DFT results

PBE+D3(BJ) gives ordered W0.25Mo0.75Se1.5Te0.5 in Pm a volume per atom of 20.9 A^3/atom.
SevenNet-l3i5+D3(BJ) (machine-learned potential) gives Ag2Bi2TeSCl4 in Amm2 a volume per atom of 25.0 A^3/atom.
PET-MAD-S 1.6+D3(BJ) (machine-learned potential) gives plumbous iodide in P63mc a volume per atom of 42.7 A^3/atom. When PbI2 (R-3m) is measured, the volume is 41.84 Å³/atom (diffraction).
EAM (force field) predicts that intermetallic TiNiCu in I4mm (remark: doubtful: it relaxed to a cell whose proportions differ from the given one's by over 8%) has a volume per atom of 13.5 A^3/atom.
PET-OMat-S (machine-learned potential) gives intermetallic NiFe2Co in P-6m2 a volume per atom of 11.2 A^3/atom.
SevenNet-l3i5 (machine-learned potential) predicts that Mn3Fe3GaAs in P-4m2 has a volume per atom of 12.3 A^3/atom.
DFT-r2SCAN gives ordered Ba0.5Sr0.5TiO3 in Fm-3m a volume per atom of 12.4 A^3/atom.
DFT-PBE predicts that the tungsten aluminum molybdenum nitride W3AlMo2N6 in Cm has a volume per atom of 10.0 A^3/atom.
PET-MAD-S 1.6 (machine-learned potential) gives Ga3NAs2 in Imm2 a volume per atom of 18.3 A^3/atom.
DFT-PBEsol gives cubic gallium mononitride a volume per atom of 11.4 A^3/atom. In experiments on GaN (P63mc), the volume is 11.52 Å³/atom (diffraction).
DFT-r2SCAN predicts that ordered In0.75Ga0.25Te0.5Se0.5 in C2 has a volume per atom of 30.6 A^3/atom.
MACE-MPA-0 (machine-learned potential) predicts that GeSi3C3Sn in Pmm2 has a volume per atom of 14.2 A^3/atom.
DFT-PBEsol gives ordered Li3SbSe0.5S2.5 in P1 a volume per atom of 20.0 A^3/atom.
DFT (LDA) predicts that wurtzite ZnSe in P63mc has a volume per atom of 21.8 A^3/atom. Experiment gives it a volume of 22.39 Å³/atom (diffraction).
DFT-PBEsol gives yttrium(III) fluoride in Pm-3m a volume per atom of 20.3 A^3/atom. In the lab, YF3 (Pnma) shows a volume of 11.96 Å³/atom (diffraction).
PET-OMAD-S (machine-learned potential) predicts that ordered Ta0.5Nb0.5 in Cmmm has a volume per atom of 17.6 A^3/atom.